First-principles data

ordered Sn0.1Ge0.9 (P21), start: HSE06 by G0W0 from HSE06 -> lowest direct HSE06+G0W0 bandgap 0.42 eV, minimum direct gap minus fundamental gap (G0W0 on HSE06) 0.00 eV [experiment: Sn0.1Ge0.9 (alloy, Fd-3m): smallest direct gap 0.53 eV (film, 59 nm, 82 K, photovoltage spectroscopy)]
thallium yttrium sulfide (TlYS2) (R-3m), (0001) slab by r2SCAN+rVV10 -> ionisation energy 4.5 eV
quartz-type boron arsenate by r²SCAN -> G 66 GPa, modulus of elasticity in tension 158 GPa
Ti3N2 (C2/m) by r²SCAN -> theoretical density 5.05 g cm⁻³, energy relative to competing phases 5 meV atom⁻¹, atomisation energy per atom 6.39 eV atom⁻¹, N(E_F) 0.56 per eV per atom
Ag9Sb8O24 (Pm), element: Ag, temperature: 600, vacancies: 0 by PET-MAD corrected by r2SCAN, by classical dynamics -> logarithm of the silver tracer diffusion coefficient D* (or its upper limit) in the pristine crystal at 600 K -5.30 log₁₀ of cm²/s, activation energy of silver self-diffusion in the defect-free crystal from molecular dynamics with a DFT-corrected interatomic potential 0.07 eV
Ta3NbAs4 (Pmm2) by r²SCAN -> volume per atom 17 Å³ per atom
ZnIn3As3Se (R3m), point defect V(In)× by r2SCAN+rVV10 -> total magnetic moment change ΔM upon vacancy formation 1 μB
BaZn(PO4)F (P21/c) by r²SCAN -> theoretical density 4.40 g cm⁻³, energy relative to competing phases 26 meV atom⁻¹, atomisation energy per atom 5.19 eV atom⁻¹
LiCa2Mg12Ni4AlO20 (Cm) by r2SCAN+U+rVV10 -> ΔH_f -2.7 eV atom⁻¹
Al2Mo3N6 (P63/mcm) by r²SCAN -> volume per atom 10 Å³ per atom
Pb26SiS27 (R3m) by r2SCAN+rVV10 -> volume per atom 26 Å³ per atom
Cd14GeTe16(107) (I-42m) by r2SCAN+rVV10 -> ionisation energy 5.5 eV
Ti-Nb-Al compound TiNb3Al8 (P4/mmm) by r²SCAN -> theoretical density 4.69 g cm⁻³, energy relative to competing phases 39 meV atom⁻¹, atomisation energy per atom 4.82 eV atom⁻¹, N(E_F) 0.35 per eV per atom
Ba2HgO3 (Imm2) by r²SCAN -> volume per atom 20 Å³ per atom
SrHfGeO5 (C2/c) by r²SCAN -> volume per atom 14 Å³ per atom
Rb3HfSbO6 (R-3c) by r²SCAN -> ΔH_f -2.2 eV atom⁻¹